DFT results

We ran r2SCAN+U on Cd$_{6}$FeO$_{8}$ (I4/mmm) and found that its maximum local magnetic moment is 3.42 μ_B, its saturation magnetic polarisation J$_{s}$ is 0.23 T and its FM stabilisation energy against the most favourable competing order is 2 meV per magnetic atom.

When orthorhombic perovskite strontium hafnate (Pnma) is calculated with DFT-HSE06, the theoretical smallest direct band-gap energy E$_{g}$,dir is 5.84 eV. As measured, SrHfO3 (Pnma) has a band gap of 6.1 eV (film, spectroscopic ellipsometry).

We ran rev-vdW-DF2 on Bi$_{3}$Al$_{2}$Te$_{3}$I$_{2}$Br$_{7}$ (Cm) and found that its crystal density is 5.00 g/cm3.

When Ga$_{3}$Al$_{3}$O$_{6}$N$_{2}$ (R$\bar{3}$m) is calculated with DFT-r2SCAN, the cell volume per atom is 9.7 A^3/atom.

When BaAs (Pnma) is calculated with DFT-PBE, the ΔH$_{f}$ is -0.90 eV/atom.

We ran r2SCAN+rVV10 on Ca$_{2}$Mg$_{3}$CdAs$_{4}$ (P3m1) and found that its ΔH$_{f}$ is -1.04 eV/atom.

When Ni2MnBr6 (P-31m) is calculated with r2SCAN+U, the cell volume per atom is 26.4 A^3/atom.

We ran r2SCAN+rVV10 on Na$_{2}$CaTa$_{2}$O$_{7}$ (I4/mmm) and found that its shear modulus of elasticity is 60.9 GPa and its Young modulus is 158 GPa.